First-principles data

[HSEsol] RbNa2As (space group #59): E_form = -0.42 eV/atom
[r2SCAN] Li2VCl4 (space group #65): ρ = 2.55 g/cm3, E_compound − E_competing phases = -2 meV atom⁻¹, E_coh = 3.78 eV/atom
[r²SCAN+U+rVV10] CoWCl5 (space group #67): E_form = -1.00 eV/atom
[r2SCAN] GdAuSi (space group #194): largest local moment = 7.12 μB, volume magnetization μ_0M = 1.33 T, absolute value of the spin polarization at E_F = 47 %, min(E_non-FM) − E_FM = 13 meV per magnetic atom
[PBE] TaIrSb (space group #62): E_form = 0.01 eV/atom
[r²SCAN+U] SrLaMnWO6 (space group #82): spin polarisation of the current along its most favourable direction = 0.0 %, maximum altermagnetic splitting ΔE_max = 0.00 eV, average AM spin splitting = 0.000 eV
[r2SCAN] Ca2EuCoO5 (space group #99): volume = 12.3 Å^3/atom
[r²SCAN+rVV10] 1T-FeCl2 (space group P-3m1): ρ = 3.33 g/cm3, E_compound − E_competing phases = -97 meV atom⁻¹, E_coh = 3.66 eV/atom; vs expt.: FeCl2 (R-3m): cohesive energy = 234 kcal/mol (298 K); FeCl2 (hexagonal, R-3m): density = 3.16 g/cm³ (298 K)
[PBE0] KLu(CO3)2 (space group #15): magnetic moment = 0.00 Bohr magnetons per atom
[r2SCAN] Cs4BSe2I3 (space group C2/m): E_form = -1.34 eV/atom
[r²SCAN+rVV10] K2NiTe2 (space group #71): first-step O2 uptake by mass = 1.0 %
[r²SCAN+rVV10] Na5P3S10 (space group #5): magnetic moment = 0.00 Bohr magnetons per atom
[rev-vdW-DF2] NSCl3 (space group P21/m): calculated direct gap E_g^dir = 1.83 eV
[r2SCAN] Ca3In2P4 (space group #58): magnetic moment = 0.00 Bohr magnetons per atom
[HSE06] SrLaZnInSe5 (space group #36): calculated bandgap = 1.24 eV
[r²SCAN+rVV10] α-PbF2: volume = 15.6 Å^3/atom; vs expt.: volume = 15.91 Å³/atom (diffraction)